Calculated properties

compound & symmetry & theory & volume per atom [Å³/atom] & experiment \\
\hline
EuGaSi & #187 & r²SCAN & 22.1 & - \\
SrMg₂Bi₂ & #164 & r²SCAN & 32.1 & - \\
HfRu₃B & #221 & GGA-PBE & 13.9 & - \\
HoAuIn & #189 & r²SCAN & 22.4 & volume = 22.02 Å³/atom (diffraction) \\
Fe2MnAl & Fm-3m & r²SCAN & 12.4 & - \\
Cs₂AgAlC₆ & #38 & r²SCAN & 27.5 & - \\
Sc3Ni2In4 & P-6 & r²SCAN & 19.2 & - \\
Na₂VIO₇ & #53 & r²SCAN+U & 15.2 & - \\
KTcO(AsO₄) & #15 & r²SCAN & 13.3 & - \\
TaWTe₄ & #12 & r²SCAN+rVV10 & 26.1 & - \\
Ir3Al3Ge4 & Im-3m & GGA-PBE & 16.9 & - \\
InBi & P4/nmm & GGA-PBE & 31.3 & volume = 29.88 Å³/atom (diffraction) \\
Co₂Ni₃Al₆ & #123 & r²SCAN & 12.6 & - \\
K₂MnCl₆ & #225 & r²SCAN+U+rVV10 & 24.4 & volume = 24.92 Å³/atom (diffraction) \\
Si₂N₃H₃F₂ & #43 & r²SCAN & 10.9 & - \\
KNiF2 & P4/mmm & r²SCAN+U & 14.8 & - \\
AgGaB4S8 & C2 & r²SCAN & 16.2 & - \\
LiCrPb₆S₂ & #156 & GGA-PBEsol & 24.2 & - \\
ordered In₀.₅Al₀.₅P & #115 & r²SCAN+rVV10 & 22.8 & - \\
KTlRuF₆ & #119 & r²SCAN & 16.7 & - \\
SrThZn4Ge4 & P4/mmm & r²SCAN+rVV10 & 19.8 & - \\
TmMg₃ & #221 & r²SCAN & 24.5 & - \\
ordered BaAs₀.₅P₂.₅ & #8 & r²SCAN+rVV10 & 25.2 & - \\
Ag2MgF4 & Cmmm & HSE06 & 16.4 & - \\